Volume: calculated and measured

### SrZn13 (Fm-3c)
| source | value | notes |
|---|---|---|
| MACE-MPA-0 (machine-learned potential) | 16.57 Å³/atom | calculated |
| r2SCAN | 15.8 Å³/atom | calculated |
| PBEsol | 15.49 Å³/atom | calculated |
| measured | 16.37 Å³/atom | diffraction |

### manganostibite (Mn7SbO8(AsO4))
| source | value | notes |
|---|---|---|
| r2SCAN+U | 12.21 Å³/atom | calculated |
| measured | 11.87 Å³/atom | diffraction |

### K7SrY2B15O30 (R32)
| source | value | notes |
|---|---|---|
| r2SCAN | 13.9 Å³/atom | calculated |
| measured | 13.83 Å³/atom | 296 K, diffraction |

### KAu5 (P6/mmm)
| source | value | notes |
|---|---|---|
| PET-OMAD-S (machine-learned potential) | 20.7 Å³/atom | calculated |
| PBE | 22.09 Å³/atom | calculated |
| SCAN | 21.17 Å³/atom | calculated |
| r2SCAN | 21.39 Å³/atom | calculated |
| PET-OMat-S (machine-learned potential) | 22.2 Å³/atom | calculated |
| PBEsol | 20.78 Å³/atom | calculated |
| r2SCAN+rVV10 | 20.96 Å³/atom | calculated |
| LDA | 20.08 Å³/atom | calculated |
| measured | 20.75 Å³/atom | diffraction |

### C6H20N6O8Pt (P-1)
| source | value | notes |
|---|---|---|
| r2SCAN+rVV10 | 8.96 Å³/atom | calculated |
| measured | 9.38 Å³/atom | 100 K, diffraction |

### PbB4O7 (Pmn21)
| source | value | notes |
|---|---|---|
| r2SCANh | 8.51 Å³/atom | calculated |
| HSE06 | 8.56 Å³/atom | calculated |
| B3LYP | 8.79 Å³/atom | calculated |
| PBE | 8.82 Å³/atom | calculated |
| SCAN | 8.52 Å³/atom | calculated |
| LDA | 8.29 Å³/atom | calculated |
| PBE0 | 8.56 Å³/atom | calculated |
| PBEsol | 8.54 Å³/atom | calculated |
| measured | 8.58 Å³/atom | 293 K, diffraction |

### Ga3O3(PO4) (R3m)
| source | value | notes |
|---|---|---|
| PET-OMAD-S (machine-learned potential) | 11.15 Å³/atom | calculated |
| r2SCANh | 10.96 Å³/atom | calculated |
| HSE06 | 11.09 Å³/atom | calculated |
| PBE | 11.51 Å³/atom | calculated |
| PBEsol | 11.11 Å³/atom | calculated |
| r2SCAN+rVV10 | 10.96 Å³/atom | calculated |
| r2SCAN | 11.05 Å³/atom | calculated |
| LDA | 10.9 Å³/atom | calculated |
| measured | 11.06 Å³/atom | 293 K, diffraction |
| measured | 10.98 Å³/atom | 293 K, diffraction |

### C6H10O2N2·H2O (P-1)
| source | value | notes |
|---|---|---|
| r2SCAN+rVV10 | 8.02 Å³/atom | calculated |
| measured | 8.55 Å³/atom | diffraction |